DFT results

Formula & Symmetry & Method & Remark & Result & experiment \\
\hline
Mg4Hg11TiSe16 & I-42m & r²SCAN+rVV10 & the magnetic order is undecided & maximum local magnetic moment 1.24 μ_B; magnetization 0.02 T; magnitude of the spin polarisation P at the Fermi energy 82 %; FM stabilisation energy against the most favourable competing order 3 meV per magnetic atom & - \\
Cs$_8$Au$_8$RuI$_{15}$Br$_8$ & P1 & r²SCAN+rVV10 & the magnetic order is undecided & maximum local magnetic moment 2.66 μ_B; magnetization 0.03 T; magnitude of the spin polarisation P at the Fermi energy 15 %; FM stabilisation energy against the most favourable competing order 0.0 meV per magnetic atom & - \\
Rb$_4$IrO$_4$ & C2/m & r²SCAN & - & maximum local magnetic moment 1.17 μ_B; magnetization 0.00 T; FM stabilisation energy against the most favourable competing order -2 meV per magnetic atom & - \\
WMo$_2$O$_6$ & P4$_2$/mnm & r²SCAN+U+rVV10 & - & maximum local magnetic moment 1.66 μ_B; magnetization 0.00 T; FM stabilisation energy against the most favourable competing order -67 meV per magnetic atom & - \\
GdPt2In & P63/mmc & r²SCAN & the magnetic order is undecided & maximum local magnetic moment 7.07 μ_B; magnetization 1.03 T; magnitude of the spin polarisation P at the Fermi energy 12 %; FM stabilisation energy against the most favourable competing order 2 meV per magnetic atom & - \\
monoclinic perovskite bismuth manganese trioxide & C2/c & r²SCAN+rVV10 & - & maximum local magnetic moment 3.79 μ_B; magnetization 0.78 T; FM stabilisation energy against the most favourable competing order 52 meV per magnetic atom & saturation moment per atom 0.72 μB (monoclinic distorted perovskite, ceramic, 5 K, magnetometry); BiMnO3 (monoclinic perovskite, C2): ordered moment 3.2 μB (for Mn, 20 K, neutron powder diffraction) \\
Sc$_3$Ag$_4$Al$_4$ & Immm & r²SCAN & - & maximum local magnetic moment 0.15 μ_B; magnetization 0.02 T; magnitude of the spin polarisation P at the Fermi energy 3 % & - \\
Y5N & R-3m & r²SCAN & - & maximum local magnetic moment 0.19 μ_B; magnetization 0.04 T; magnitude of the spin polarisation P at the Fermi energy 28 %; FM stabilisation energy against the most favourable competing order -39 meV per magnetic atom & - \\
orthorhombic gallium iron oxide & - & HSE & - & maximum local magnetic moment 3.92 μ_B; magnetization 0.00 T; FM stabilisation energy against the most favourable competing order -155 meV per magnetic atom & ordered moment 4.5 μB (for Fe, Fe2 site), saturation moment per atom 0.09 μB (orthorhombic Pc2_1n, ceramic, 5 K, vibrating sample magnetometry) \\
ScCd$_2$ & Cmcm & r²SCAN & the magnetic order is undecided & maximum local magnetic moment 0.53 μ_B; magnetization 0.00 T; magnitude of the spin polarisation P at the Fermi energy 0.00 %; FM stabilisation energy against the most favourable competing order -3 meV per magnetic atom & - \\
Sc$_5$ZrCu$_4$ & P4mm & r²SCAN & the magnetic order is undecided & maximum local magnetic moment 0.25 μ_B; magnetization 0.05 T; magnitude of the spin polarisation P at the Fermi energy 5 %; FM stabilisation energy against the most favourable competing order 0.0 meV per magnetic atom & - \\
NiBe7Sn8As16 & I-4 & r²SCAN & - & maximum local magnetic moment 0.84 μ_B; magnetization 0.00 T; FM stabilisation energy against the most favourable competing order -95 meV per magnetic atom & - \\
cubic SrMn$_7$O$_{12}$ & - & r²SCAN & - & maximum local magnetic moment 3.37 μ_B; magnetization 1.56 T; magnitude of the spin polarisation P at the Fermi energy 100 % & - \\
Fe$_6$GeSi & P4/mmm & r²SCAN & - & maximum local magnetic moment 2.74 μ_B; magnetization 1.78 T; magnitude of the spin polarisation P at the Fermi energy 49 %; FM stabilisation energy against the most favourable competing order 98 meV per magnetic atom & - \\
Ti$_2$MnOs & Fm$\bar{3}$m & r²SCAN & - & maximum local magnetic moment 1.72 μ_B; magnetization 0.14 T; magnitude of the spin polarisation P at the Fermi energy 73 %; FM stabilisation energy against the most favourable competing order 96 meV per magnetic atom & - \\
DyMn6Sn6 & P6/mmm & r²SCAN & 4f moments left out; the magnetic order is undecided & maximum local magnetic moment 3.65 μ_B; magnetization 0.00 T; magnitude of the spin polarisation P at the Fermi energy 0.00 %; FM stabilisation energy against the most favourable competing order -1 meV per magnetic atom & ordered moment 9.97 μB (for Dy, quoted experimental value), saturation moment per atom 0.2385 μB (4.2 K, high-field free-powder magnetisation) \\
Ni$_6$O$_7$ & R$\bar{3}$ & r²SCAN & the magnetic order is undecided & maximum local magnetic moment 1.58 μ_B; magnetization 0.19 T; magnitude of the spin polarisation P at the Fermi energy 93 %; FM stabilisation energy against the most favourable competing order -42 meV per magnetic atom & - \\
vanadium antimonate (VSbO$_4$) & I4$_1$md & r²SCAN & - & maximum local magnetic moment 1.51 μ_B; magnetization 0.35 T; FM stabilisation energy against the most favourable competing order 2 meV per magnetic atom & - \\
LaCoIn$_4$ & Cmcm & r²SCAN & - & maximum local magnetic moment 1.09 μ_B; magnetization 0.00 T; magnitude of the spin polarisation P at the Fermi energy 0.00 %; FM stabilisation energy against the most favourable competing order -22 meV per magnetic atom & - \\
Y$_4$IrSi$_3$ & Pmm2 & r²SCAN & the magnetic order is undecided & maximum local magnetic moment 0.07 μ_B; magnetization 0.03 T; magnitude of the spin polarisation P at the Fermi energy 6 %; FM stabilisation energy against the most favourable competing order 3 meV per magnetic atom & - \\
Bi$_2$MnScO$_6$ & C2/c & r²SCAN+U & the magnetic order is undecided & maximum local magnetic moment 3.34 μ_B; magnetization 0.00 T; FM stabilisation energy against the most favourable competing order 0.0 meV per magnetic atom & - \\
Ba$_7$LuCu$_{24}$O$_{32}$ & Fmmm & r²SCAN+U & the magnetic order is undecided & maximum local magnetic moment 0.62 μ_B; magnetization 0.00 T; magnitude of the spin polarisation P at the Fermi energy 0.00 % & - \\
MgCr2F12 & P-1 & r²SCAN+U+rVV10 & the magnetic order is undecided & maximum local magnetic moment 0.84 μ_B; magnetization 0.13 T; FM stabilisation energy against the most favourable competing order 0.0 meV per magnetic atom & - \\
mullite-type GdMn$_2$O$_5$ & - & r²SCAN+U & - & maximum local magnetic moment 6.88 μ_B; magnetization 0.00 T; FM stabilisation energy against the most favourable competing order -5 meV per magnetic atom & - \\
PuPt & Cmcm & r²SCAN & the magnetic order is undecided & maximum local magnetic moment 4.89 μ_B; magnetization 0.00 T; magnitude of the spin polarisation P at the Fermi energy 0.00 %; FM stabilisation energy against the most favourable competing order -4 meV per magnetic atom & saturation moment per atom 0.1 μB (CrB type, approximate, magnetization) \\
Gd$_2$Hg & I4/mmm & r²SCAN & - & maximum local magnetic moment 7.47 μ_B; magnetization 2.19 T; magnitude of the spin polarisation P at the Fermi energy 13 %; FM stabilisation energy against the most favourable competing order 42 meV per magnetic atom & - \\
LiCo8Ni23 & P4/mmm & r²SCAN & - & maximum local magnetic moment 2.08 μ_B; magnetization 1.11 T; magnitude of the spin polarisation P at the Fermi energy 77 %; FM stabilisation energy against the most favourable competing order 67 meV per magnetic atom & - \\
CoCr$_8$Hf$_7$F$_{48}$ & P$\bar{1}$ & r²SCAN+U & the magnetic order is undecided & maximum local magnetic moment 3.19 μ_B; magnetization 0.40 T; magnitude of the spin polarisation P at the Fermi energy 100 %; FM stabilisation energy against the most favourable competing order 0.0 meV per magnetic atom & - \\
MnPd$_5$Sb & P4/mmm & r²SCAN & - & maximum local magnetic moment 4.25 μ_B; magnetization 0.46 T; magnitude of the spin polarisation P at the Fermi energy 27 %; FM stabilisation energy against the most favourable competing order 22 meV per magnetic atom & - \\
CoTe7S7O29(SO3) & P1 & r²SCANh & the magnetic order is undecided & maximum local magnetic moment 2.95 μ_B; magnetization 0.05 T & - \\
LiFeGeO$_4$ & R3 & HSE & the magnetic order is undecided & maximum local magnetic moment 3.85 μ_B; magnetization 0.00 T; FM stabilisation energy against the most favourable competing order -5 meV per magnetic atom & - \\
LiPd$_7$ & Fm$\bar{3}$m & r²SCAN & the magnetic order is undecided & maximum local magnetic moment 0.26 μ_B; magnetization 0.16 T; magnitude of the spin polarisation P at the Fermi energy 22 %; FM stabilisation energy against the most favourable competing order 3 meV per magnetic atom & - \\